Calculated properties

With r2SCAN+U, we obtain for monoclinic ScMoO2 (scandium molybdenum oxide) (C2/c, #15) a bulk modulus of 141 GPa.

With r2SCAN, we obtain for cubic Sc2Ir6B (scandium iridium boride) (Fm-3m, #225) a bulk modulus of 269 GPa.

With r2SCAN+U, we obtain for monoclinic HfW7Si16O48 (C2, #5) a bulk modulus of 108 GPa.

Calculations on Te3SeO8 (P-1) with r2SCAN+rVV10 yield a bulk modulus of 44 GPa.

Calculations on rhombohedral AgRhS2 (silver rhodium sulfide) (R3m, #160) with r2SCAN yield a bulk modulus of 98 GPa.

With r2SCAN, we obtain for tetragonal SrRh2Ge2 (strontium rhodium germanide) (I4/mmm, #139) a bulk modulus of 90 GPa.

Calculations on rhombohedral BiFeO3 (R3c) with r2SCAN+U+rVV10 yield a bulk modulus of 124 GPa. Experiment gives it a bulk modulus of 100 GPa (powder, synchrotron XRD in a diamond anvil cell at room temperature).

With r2SCAN, we obtain for monoclinic Hf2Zr2N3 (hafnium zirconium nitride) (C2/m, #12) a bulk modulus of 219 GPa.

With r2SCAN, we obtain for tetragonal ZrCuP2 (zirconium copper phosphide) (P4/nmm, #129) a bulk modulus of 141 GPa.

Calculations on trigonal Ti-Ni-Al compound TiNi3Al2 (P-3m1, #164) with r2SCAN yield a bulk modulus of 179 GPa.

With r2SCAN, we obtain for sodalite-type Sr4Al6O12Te a bulk modulus of 87 GPa.

Calculations on hexagonal Y-Mg-Pd compound YMgPd (P-62m, #189) with r2SCAN yield a bulk modulus of 76 GPa.